Computed values

## ordered Mg0.5Zn0.5O (P3m1, no. 156)
LDA results
energy of formation: -2.19 eV per atom

## ordered Nb2Sb0.5As0.5Bi (Pc, no. 7)
PBEsol results
density: 9.898 g/cm³
mean distance to the nearest neighbour: 2.697 Å
lattice constant a: 5.240 Å
lattice constant b: 10.43 Å
lattice constant c: 6.593 Å
β of the conventional cell: 113.3 °

## BInN2 (C2/m, no. 12)
rev-vdW-DF2 results
remark: doubtful: the gap is so narrow that the bands may be crossed or inverted
calculated band gap: 0.08 eV

## AsIn4N3 (P-43m, no. 215)
PBE results
volume: 18.9 Å³ per atom

## PtNiSi (I-4m2)
PBEsol results
energy of formation: -0.60 eV per atom

## 2H-CuGaO2 (P63/mmc), +1.5% biaxial strain in the (0001) plane
PBEsol results
remark: doubtful
hole mass (harmonic mean over directions): 3.422 m_e

## Ge5Si (P3m1, no. 156), -2% equibiaxial strain in (0001)
PBEsol results
lowest optical phonon at the zone centre (negative if imaginary): 54.57 cm⁻¹

## B4Nb3 (Immm, no. 71), -3% equibiaxial strain in (001), other strain components zero
r2SCAN results
density of states within about 0.2 eV of the Fermi level: 0.262 states/eV per atom

## Fe2Y (P63/mmc, no. 194), ferromagnetic
PBEsol results
energy of formation: -0.07 eV per atom

## N2TaTi (P4/mmm, no. 123), +2.4% equibiaxial strain in (001)
r2SCAN results
remark: doubtful
energy relative to the unstrained cell: 26.08 meV/atom

## HfGeTiO6 (Imm2), on the lattice of HfZrTiO6
r2SCAN+rVV10 results
calculated smallest direct gap: 0.951 eV

## Fe2Mo2N (P4/mmm, no. 123)
PBE results
net moment: 0.22 μB per atom

## α-cristobalite O2Si (P41212, no. 92), -1.2% [100] uniaxial strain
r2SCAN results
hole mass (harmonic mean over directions): 1.915 m_e
energy relative to the unstrained cell: 0.646 meV/atom
uniaxial stress, positive in tension: -0.610 GPa

## Cu3NbTi (I4mm, no. 107), +0.5% equibiaxial strain in (001)
PBEsol results
strain normal to the (001) plane: -0.681 %

## FePd (R-3m), -2% biaxial strain in the (10-10) plane
WC results
calculated band gap: 0.00 eV

## SiTa (Cmmm, no. 65)
optB88-vdW results
volume: 15.9 Å³ per atom

## cubic CdS (F-43m, no. 216)
PBE results
remark: doubtful
mean electronic relative permittivity: 6.282
lab value: electronic permittivity 5.27 (zincblende)

## Ga2Ge2O5 (P-3m1, no. 164), under an applied pressure of 1 GPa
GW (G₀W₀@PBE) results
calculated smallest direct gap: 1.399 eV

## CoCuP2Y (I-4m2, no. 119), -4.5% [001] uniaxial strain
CHGNet 0.3.0 (machine-learned potential) results
volume: 14.4 Å³ per atom

## ZrTiCo2Sb2 (P-4m2)
BLYP results
remark: without LO-TO splitting
top optical phonon: 236 cm⁻¹

## SnSi3O8 (C2)
RPBE results
remark: doubtful: it includes the strain energy of another functional's geometry
energy of formation: -2.25 eV per atom

## HgS (P3221, no. 154), using the HgSe cell parameters
HSE06 results
calculated smallest direct gap: 2.975 eV
lab value: unstrained HgS (α (cinnabar, hexagonal), P3121): band gap 2.0 eV

## B2 MnPd (Pm-3m, no. 221)
PBEsol results
lattice constant a: 3.050 Å
density: 9.444 g/cm³
mean distance to the nearest neighbour: 2.641 Å
shortest distance from Mn to its first shell of neighbours: 2.641 Å
longest distance from Mn to its first shell of neighbours: 2.641 Å
lab value: a = 3.15 Å (diffraction)

## NbS8W3 (Pmm2, no. 25)
PBE+D3(BJ) results
energy of formation: -1.00 eV per atom